Crystal, Symmetry, System, Functional, Remark, Result, measured
AuBe5-type Cu5Zr, -, face: (1 0 0), "r2SCAN, with faces that a learned potential relaxed and DFT didn't", -, energy of formation of a 5 nm nanocrystal based on surface slabs optimised with an ML potential instead of DFT 0.070 eV per atom, -
Ag2F2SSeSr2, Pmma, -, r2SCAN+rVV10, -, magnetic moment per atom 0.00 Bohr magnetons per atom, -
BeMgSe2, Pna2_1, (320)-oriented surface, r2SCAN+rVV10, -, surface energy σ 0.58 J m⁻², -
TbIr3B2, P6/mmm, -, DFT (r2SCAN), 4f moments left out, magnetic moment per atom 0.00 Bohr magnetons per atom, -
CrO3, Ama2, -, r2SCAN+rVV10, -, V/N 13.7 A^3/atom, volume 14.71 Å³/atom (diffraction)
Gd2HfNa2O12Si3, Ibca, -, hybrid DFT (HSE06), -, theoretical minimum direct band gap 5.41 eV, -
FeScTe, F-43m, -, DFT (r2SCAN), -, V/N 19.4 A^3/atom, -
BaN2Sn, P2_12_12_1, -, r2SCAN+rVV10, -, volumetric mass density 6.48 g cm⁻³; ΔE vs. competing phases 49 meV per atom; E_coh 4.32 eV per atom, -
SrCuO2, Cmcm, -, DFT (r2SCAN), -, V/N 14.2 A^3/atom, -
Li2Hf3Te7, R3, -, DFT (r2SCAN), -, volumetric mass density 6.68 g cm⁻³; ΔE vs. competing phases 34 meV per atom; E_coh 4.19 eV per atom, -
K5La4HO8, P-1, (001) surface, DFT (r2SCAN), may be polar, surface energy σ 0.62 J m⁻², -
NbSSe, Pnma, -, r2SCAN+rVV10, -, shear modulus G 28 GPa; E-modulus 70 GPa, -
BaBiKO6Sn, F-43m, -, DFT (r2SCAN), with spin-orbit coupling, ΔE vs. competing phases 43 meV per atom, -
HfNbO6Y, P2/c, -, DFT (r2SCAN), -, volumetric mass density 7.09 g cm⁻³; ΔE vs. competing phases 35 meV per atom; E_coh 7.31 eV per atom, -
CoNi2, Immm, -, DFT (r2SCAN), -, shear modulus G 102 GPa; E-modulus 266 GPa, -
CuIr2Rh2, P-3m1, -, DFT (r2SCAN), -, formation energy from the elements 0.06 eV per atom, -
Cd3Ga3O14SbSi2, P321, (10-11)-oriented surface, DFT-PBEsol, may be polar, surface energy σ 1.14 J m⁻², -
CaHNaO, P2_1/m, -, r2SCAN+rVV10, -, formation energy from the elements -1.77 eV per atom, -
Mo2O8RhSc, Immm, -, r2SCAN+U, -, formation energy from the elements -2.19 eV per atom, -
B2Fe2Si, P4/mbm, -, DFT (r2SCAN), -, formation energy from the elements -0.11 eV per atom, -
C4Ta5Ti, C2/m, -, DFT (r2SCAN), -, bulk modulus B 264 GPa, -
Zr2WRu5B2, P4/mbm, (210) surface, DFT (r2SCAN), -, surface energy σ 3.13 J m⁻², -
AlFeHf, P-62m, -, DFT (r2SCAN), -, largest local moment 1.97 μB; magnetic polarization J 0.07 T; magnitude of the spin polarization at the Fermi level 5 %, -
chalcopyrite As2MgSn, I-42d, -, hybrid DFT (HSE06), -, theoretical minimum direct band gap 1.24 eV, -
As2GaLi5S, I-4m2, -, G0W0 with spin-orbit coupling, -, theoretical band gap 2.12 eV, -
Ir2Mo3N3Ta, P6_3mc, -, DFT (r2SCAN), -, V/N 11.8 A^3/atom, -
BeGa2O4, Pnma, -, DFT (r2SCAN), -, theoretical minimum direct band gap 4.30 eV, -
BaCo2F6, Fm-3m, "ion: F, by: vacancy, directions: 3", "HSE06 (on a learned potential's structures, which DFT didn't relax again where its forces were small, with any size correction from that potential's own relaxations, and in HSE06's lattice)", -, HSE06 hybrid-functional 3D percolation barrier for fluorine vacancy hopping 0.35 eV, -
Ba4F24InK3Li4Zn4, P-43m, -, DFT (r2SCAN), -, magnetic moment per atom 0.00 Bohr magnetons per atom, -
HgK3Pd8, P3m1, -, DFT (r2SCAN), -, formation energy from the elements -0.01 eV per atom, -
GaMg14NaS16, I4/mmm, -, hybrid DFT (HSE06), -, theoretical band gap 2.83 eV, -
AgLaSTe, R-3m, -, hybrid DFT (HSE06), -, theoretical band gap 2.42 eV, -